Calculated properties

1. BaHgAsF (space group P4/nmm, no. 129): DFT (r2SCAN) volume per atom 23 Å³/atom
2. ScSb3Se6 (space group R-3m), R3m order with 0% unlike pairs: r2SCAN+rVV10 volume per atom 27 Å³/atom
3. InGeTe3 (space group P-31m, no. 162), +0.5% equibiaxial strain in (0001): rev-vdW-DF2 volume per atom 32 Å³/atom
4. W4PtGaS8 (space group F-43m, no. 216): GFN1-xTB (tight binding) volume per atom 20 Å³/atom
5. CsCl-type MnV: r2SCAN-L volume per atom 12 Å³/atom; vs measured: volume 12.19 Å³/atom (diffraction)
6. CdSb2SeSCl2 (space group Cm, no. 8): DFT (PBEsol) volume per atom 26 Å³/atom
7. 4H-SiC: GFN1-xTB (tight binding) volume per atom 11 Å³/atom; vs measured: SiC (R3m): volume 10.36 Å³/atom (diffraction)
8. MoPt2Cd (space group P4/mmm, no. 123): HISS volume per atom 16 Å³/atom
9. Fe2Ni9As (space group P4/mmm, no. 123): optPBE-vdW volume per atom 11 Å³/atom
10. okayamalite (Ca2B2SiO7), ε_[100] = +1%, uniaxial: DFT (r2SCAN) volume per atom 10 Å³/atom; vs measured: unstrained Ca2B2SiO7 (P-421m): volume 10.19 Å³/atom (diffraction)
11. KAlSiO4 (space group I-4, no. 82), -1% equibiaxial strain in (001): DFT (r2SCAN) volume per atom 15 Å³/atom; vs measured: unstrained KAlSiO4 (P63): volume 14.32 Å³/atom (diffraction)
12. Sn3Zn2Te5 (space group R-3m, no. 166): PET-OMat-S (machine-learned potential) volume per atom 29 Å³/atom
13. TiAgAl3 (space group P3m1, no. 156): SevenNet-l3i5 (machine-learned potential) volume per atom 18 Å³/atom
14. V5Si (space group Cmmm), +1% biaxial strain in the (001) plane: DFT (PBEsol) volume per atom 13 Å³/atom
15. In3Al2PSb4 (space group Cm, no. 8): DFT (PBEsol) volume per atom 30 Å³/atom
16. MnFeHfSi2 (space group I-4m2, no. 119): PET-OMat-S (machine-learned potential) volume per atom 14 Å³/atom
17. Ba2OsAs2 (space group I4/mmm, no. 139): DFT (PBEsol) volume per atom 30 Å³/atom
18. BaCuPTe4 (space group I-4): DFT (r2SCAN) volume per atom 37 Å³/atom
19. Y2ScZn6Al6 (space group Fmmm): DFT (PBEsol) volume per atom 18 Å³/atom
20. PdIn2Br4Cl2 (space group I4/mmm), -1% uniaxial strain along [001]: r2SCAN-L volume per atom 28 Å³/atom
21. LiIn5S4Se4 (space group P-42m, no. 111): DFT (PBEsol) volume per atom 26 Å³/atom
22. C3H9ISn (space group P21/m, no. 11), at 1.5 gigapascals: PET-OMAD-S+D3(BJ) (machine-learned potential) volume per atom 11 Å³/atom
23. InZrN2 (space group Fd-3m): DFT (PBEsol) volume per atom 12 Å³/atom
24. orthorhombic CaVO3 (space group Pnma): DFT (r2SCAN) volume per atom 11 Å³/atom